With DFT (r2SCAN), we obtain for the (01-12) surface of Nb2O3 [R-3] (ending in NbO (out of NbO2) over O (out of NbO2) and NbO, from the bulk band edges) an electron affinity of 3.11 eV.
Calculations on a (112)-oriented surface of Ag<sub>3</sub>In(PO<sub>4</sub>)<sub>2</sub> [C2/m] (top layer O, then O, O and O, from the bulk band edges) with DFT (r2SCAN) yield an electron affinity of 4.29 eV.
Calculations on the (10-10) surface of Ca3Al3SbSi2O14 [P321] (ending in O over Ca, from the bulk band edges) with DFT (r2SCAN) yield an electron affinity of 3.12 eV.
Calculations on a (11-20)-oriented surface of wurtzite gallium(III) phosphide [P6<sub>3</sub>mc] (top layer GaP, then GaP, from the bulk band edges) with DFT (r2SCAN) yield an electron affinity of 3.61 eV. When GaP (F-43m) is measured, the electron affinity is 3.8 eV.
With hybrid DFT (HSE06), we obtain for a (111)-oriented surface of IrGa<sub>3</sub> [P4<sub>2</sub>/mnm] (top layer Ga, then a half-occupied layer of Ga and 2 Ga, from the bulk band edges) an electron affinity of 4.26 eV.
With hybrid DFT (HSE06), we obtain for a (101)-oriented surface of Ba<sub>3</sub>Lu<sub>2</sub>O<sub>6</sub> [I4/mmm] (top layer LuO, then O, from the bulk band edges) an electron affinity of 0.93 eV.
With r2SCAN+U+rVV10, we obtain for a (001)-oriented surface of In<sub>2</sub>Cr<sub>3</sub>F<sub>8</sub> [P-1] (top layer In, then F, from the bulk band edges) an electron affinity of 2.94 eV.
With hybrid DFT (HSE06), we obtain for a (001)-oriented surface of CaLa<sub>2</sub>Se<sub>4</sub> [I-42d] (top layer a half-occupied layer of La, then 2 Se, from the bulk band edges) an electron affinity of 2.44 eV.
With DFT (r2SCAN), we obtain for a (001)-oriented surface of double perovskite Sr<sub>2</sub>GdSbO<sub>6</sub> (top layer 2 O, then GdSb, from the bulk band edges) an electron affinity of 1.15 eV.
Calculations on a (01-12)-oriented surface of barium manganate(V) [R-3m] (top layer O, then Ba, from the bulk band edges) with hybrid DFT (HSE06) yield an electron affinity of 2.22 eV.
With hybrid DFT (HSE06), we obtain for a (010)-oriented surface of Cs<sub>3</sub>AsSe<sub>4</sub> [Pnma] (top layer Cs, then Se, from the bulk band edges) an electron affinity of 1.78 eV.
Calculations on the (100) surface of Mg6TiO8 [Fm-3m] (ending in O over Mg4O2, from the bulk band edges) with hybrid DFT (HSE06) yield an electron affinity of 1.05 eV.
Calculations on the (021) surface of LaCoB3O7 [Cmme] (ending in BO3 over B, from the bulk band edges) with r2SCAN+U yield an electron affinity of 2.88 eV.
Calculations on a (011)-oriented surface of AgAlTeS [I2<sub>1</sub>2<sub>1</sub>2<sub>1</sub>] (top layer Ag, then Te, from the bulk band edges) with r2SCAN+rVV10 yield an electron affinity of 4.00 eV.
Calculations on a (110)-oriented surface of AgCuIn<sub>2</sub>S<sub>4</sub> [I-4] (top layer S, then AgIn, from the bulk band edges) with hybrid DFT (HSE06) yield an electron affinity of 4.79 eV.
Calculations on a (011)-oriented surface of yttrium metaborate [Ibam] (top layer O, then O and B, from the bulk band edges) with DFT (r2SCAN) yield an electron affinity of 2.35 eV.
Calculations on the (010) surface of LiGaCl4 [P21/c] (ending in Li over Cl, from the bulk band edges) with hybrid DFT (HSE06) yield an electron affinity of 2.83 eV.
Calculations on the (0001) surface of CoAs2O6 [P-31m] (ending in half a plane of Co over 3 O, from the bulk band edges) with r2SCAN+U yield an electron affinity of 3.54 eV.
Calculations on a (20-1)-oriented surface of beta-GaAlO<sub>3</sub> (top layer a half-occupied layer of Al, then 2 O, from the bulk band edges) with hybrid DFT (HSE06) yield an electron affinity of 3.39 eV.
Calculations on a (01-12)-oriented surface of NaSr<sub>3</sub>NbO<sub>6</sub> [R-3c] (top layer a half-occupied layer of NaSr, then O, from the bulk band edges) with hybrid DFT (HSE06) yield an electron affinity of -1.08 eV.
With DFT (r2SCAN), we obtain for orthorhombic BaTiOF₄(110) [Pbcm] (terminated by F over Ba, from the bulk band edges) an electron affinity of 3.25 eV.
Calculations on a (010)-oriented surface of Nb<sub>2</sub>Pd<sub>3</sub>S<sub>8</sub> [Pbam] (top layer S, then Pd and S, from the bulk band edges) with DFT (r2SCAN) yield an electron affinity of 5.07 eV.
Calculations on a (100)-oriented surface of germanium monosulfide [P4/nmm] (top layer a half-occupied layer of GeS, then GeS, from the bulk band edges) with hybrid DFT (HSE06) yield an electron affinity of 3.55 eV. When GeS (Pnma) is measured, the electron affinity is 4.11 eV (photoemission ionisation energy minus band gap).
Calculations on the (010) surface of NaUP3O11 [P21/c] (ending in NaO over 2 O, from the bulk band edges) with hybrid DFT (HSE06) yield an electron affinity of 3.67 eV.